[SevenNet-l3i5 (machine-learned potential)] orthorhombic O6Pb2SnTi (Pmm2), biaxially strained by -1.5% in the (001) plane: energy relative to the unstrained cell = 0.232 meV/atom, mean in-plane stress, positive in tension = 1.403 GPa
[GGA-PBEsol] rhombohedral AlCdInO4 (R3m), +1.5% (0001) biaxial strain, out-of-plane dimension fixed (remark: without LO-TO splitting): highest zone-center phonon frequency = 652 cm⁻¹
[GGA-PBE] wurtzite zinc(II) selenide, under uniaxial strain of +1.6% in the [0001] direction: volume = 23.8 Å³ per atom [expt.: unstrained ZnSe (P63mc): volume = 22.39 Å³/atom (diffraction)]
[GGA-PBE] trigonal ordered Cd0.5Hg0.25Zn0.25S (P3m1), +1.6% (0001) biaxial strain, out-of-plane dimension fixed: mean electron effective mass = 0.09 electron masses
[B3LYP] monoclinic titanium orthosilicate (TiSiO4) (P2): calculated band gap = 6.01 eV
[GGA-PBE] cubic Ba2O6PbTi (Fm-3m) (remark: doubtful): hole mass (harmonic mean over directions) = 1.152 m_e
[GGA-PBEsol] monoclinic Al2GaN4Sb (Pm): mean distance from the Sb site to its 4 nearest neighbours = 2.200 Å
[CHGNet 0.3.0+D3(BJ) (machine-learned potential)] orthorhombic BiTaTe4 (Pmn21), biaxially strained by -0.8% in the (001) plane: energy relative to the unstrained cell = 0.151 meV/atom, mean in-plane stress, positive in tension = -0.152 GPa
[GW (G0W0@PBE)] Al2PSb (R3m): calculated band gap = 1.16 eV
[GW (G0W0@LDA)] HP3-silicon(IV) sulfide: calculated band gap = 4.10 eV
[GGA-PBE] Nb2MoRu9 (P4/mmm), -3% biaxial strain in the (110) plane: volume = 14.0 Å³ per atom
[r2SCAN+D4] Al4Se3S (P3m1): hole mass (harmonic mean over directions) = 0.571 m_e
[AM05] Ca2CoWS6 (Fm-3m), at 8 GPa (remark: doubtful): density of states within about 0.2 eV of the Fermi level = 0.533 states/eV per atom, spin polarisation near the Fermi level = 22.71 %
[HSE] monoclinic ordered W0.5Mo0.5Se0.25S0.25Te1.5 (Pm): calculated smallest direct gap = 1.233 eV
[GGA-PBEsol] orthorhombic B2CSiZn (Pmn21), under uniaxial strain of +2.4% in the [100] direction: volume = 12.6 Å³ per atom
[MACE-MPA-0 (machine-learned potential)] cassiterite (stannic oxide), biaxially strained by +0.8% in the (001) plane: lowest optical phonon at the zone centre (negative if imaginary) = 119.3 cm⁻¹